DFT results

D022 zirconium trialuminide was studied in MS2, where its electronic density of states near the Fermi level (within about 0.2 eV) equals 0.335 states/eV per atom and its mean Fermi speed equals 6.100 10⁵ m/s.
Ag2CdSnTeS2Se in Cm (+2.4% uniaxial strain along [010], other dimensions held) was studied in SOGGA, where its total energy per atom referenced to zero strain equals 3.103 meV/atom and its axial stress under uniaxial loading (tensile positive) equals 1.663 GPa.
HfPtO$_{4}$ in Cmmm (Cmmm symmetry prior to relaxation) was studied in r²SCAN+D3(BJ), where its formation energy per atom equals -2.2 eV/atom.
Rb$_{2}$MgCl$_{2}$Br$_{2}$ in I4/mmm was studied in DD-r²SCANH, where its computed min. direct gap equals 7.604 eV.
HfTi$_{2}$PdNi$_{3}$P$_{4}$ in Pm (+2% equibiaxial strain in (001)) was studied in PET-MAD-S 1.6 (machine-learned potential), where its volume equals 15 Å3/atom.
Within PBEsol, ordered Mn$_{8}$Sn$_{0.5}$Ge$_{0.5}$ in C2/m (+1.2% uniaxial strain parallel to [010]) is found to have a volume of 11 Å3/atom.
Within PBEsol, ZnN$_{2}$O$_{6}$ in Pa$\bar{3}$ (-2.4% uniaxial strain parallel to [110]) is found to have a computed min. direct gap of 3.365 eV.
PbHfSiO$_{5}$ in C2/c (lattice fixed to that of CaHfSiO$_{5}$) was studied in TASK, where its electron band mass equals 1.27 m_e.
ordered HfSe$_{1.75}$Te$_{0.25}$ in P3m1 (-3% equibiaxial strain in (0001)) was studied in r²SCAN+D3(BJ), where its volume equals 25 Å3/atom.
Within HSE06, tetragonal diplatinum silicide is found to have an electronic density of states near the Fermi level (within about 0.2 eV) of 0.205 states/eV per atom and a mean Fermi speed of 12.61 10⁵ m/s.
Ca$_{2}$BiInS$_{5}$ in Cmc2$_{1}$ (at a pressure of 2 GPa) was studied in PBEsol, where its computed min. direct gap equals 1.715 eV.
Within HSE06+D3(BJ), Au2ClF3 in P-1 is found to have a computed energy gap of 1.1 eV.
Within PBEsol, In4GaAs5 in R-3m is found to have a formation energy per atom of -0.1 eV/atom.
Within MACE-MPA-0 (machine-learned potential), Ta6WMo in Pmmm is found to have a volume of 18 Å3/atom.
Within PBEsol, BaPd in Pnma (remark: doubtful) is found to have an a of 8.307 Å.
Within MS-B86bl, austenite (iron) is found to have an electronic density of states near the Fermi level (within about 0.2 eV) of 1.032 states/eV per atom, a mean Fermi speed of 3.483 10⁵ m/s, an electron spin polarization in an energy window around E$_{F}$ of -71.37 % and a maximum local spin moment of 2.709 μB. Experiment gives it an ordered moment of 0.7 μB (γ (fcc), for Fe, approximate, metastable γ-Fe at low temperature).
ordered CoPTe$_{0.625}$Se$_{0.375}$ in P1 (-3% equibiaxial strain in (001)) was studied in HSE06, where its a equals 5.546 Å, its cell parameter along the b axis equals 5.648 Å, its unit-cell parameter c equals 11.58 Å, its D$_{calc}$ equals 7.298 g/cm³, its ⟨d$_{NN}$⟩ equals 2.258 Å and its min. Se–1NN distance equals 2.319 Å.
Within MACE-MPA-0 (machine-learned potential), Co$_{4}$Pt$_{3}$ in I4/mmm is found to have a volume of 13 Å3/atom.
AgIn$_{6}$Sn in P4/mmm was studied in r2SCAN, where its electronic density of states near the Fermi level (within about 0.2 eV) equals 0.398 states/eV per atom.
Within LDA, Pb$_{2}$CoTeO$_{6}$ in R$\bar{3}$ is found to have a maximum local spin moment of 2.482 μB. Experiment gives Pb2CoTeO6 (P21/c) an ordered moment of 2.43 μB (for Co, at 5 K, by neutron diffraction, on a powder).
Within PBEsol, VNi$_{7}$ in P$\bar{6}$m2 is found to have a D$_{calc}$ of 9.085 g/cm³, a ⟨d$_{NN}$⟩ of 2.452 Å, an a of 4.939 Å, a unit-cell parameter c of 3.996 Å and a mean bond length between the V site and its 12 nearest neighbours of 2.465 Å.
Within r²SCAN+D3(BJ)-ATM, VPd$_{5}$Si in P4/mmm (lattice fixed to that of TiPd$_{5}$Si) is found to have a computed energy gap of 0.0 eV.
Ge2ZrF8 in C2/m (+1% uniaxial strain along [010]) was studied in rSCAN, where its computed energy gap equals 4.6 eV.
C$_{10}$H$_{6}$Br$_{2}$AgI$_{4}$N$_{2}$ in P$\bar{1}$ was studied in HSE06+D3(BJ), where its volume equals 18 Å3/atom.
Within optB88-vdW, iron disilicide in P6/mmm is found to have a net magnetic moment μ of 0.8 Bohr magnetons per atom.
zinc titanium nitride in I$\bar{4}$2d was studied in MACE-MPA-0 (machine-learned potential), where its polycrystalline shear modulus in the Voigt-Reuss-Hill approximation equals 55.53 GPa, its VRH Young's modulus equals 148.3 GPa, its stiffness matrix element C11 equals 177.2 GPa, its stiffness matrix element C12 equals 125.4 GPa, its stiffness matrix element C13 equals 134.7 GPa and its stiffness matrix element C33 equals 219.7 GPa.
Within HSE06, Rh$_{3}$PtAl$_{4}$ in Pmmm is found to have a Debye temperature (elastic) of 468.7 K.
SrCaZnP2 in Cmc21 (-3% biaxial strain in the (001) plane, other dimensions held) was studied in PBEsol0, where its computed energy gap equals 2.1 eV.
YRh2Zn3 in P6/mmm was studied in LDA (remark: doubtful: it includes the strain energy of another functional's geometry), where its formation energy per atom equals -0.5 eV/atom.
Within r2SCAN, Cu$_{2}$HgGeSeTe$_{3}$ in Cm is found to have a volume of 27 Å3/atom.
Within DD-PBE0, silica in Ia$\bar{3}$d (-1.5% equibiaxial strain in (111)) is found to have a computed energy gap of 10.6 eV. Measurements on unstrained SiO2 (amorphous, fused silica) find a band gap of 9.0 eV (298 K).
ordered Hf$_{0.125}$Zr$_{0.875}$ in Immm (-1.2% equibiaxial strain in (100)) was studied in PBEsol, where its volume equals 22 Å3/atom.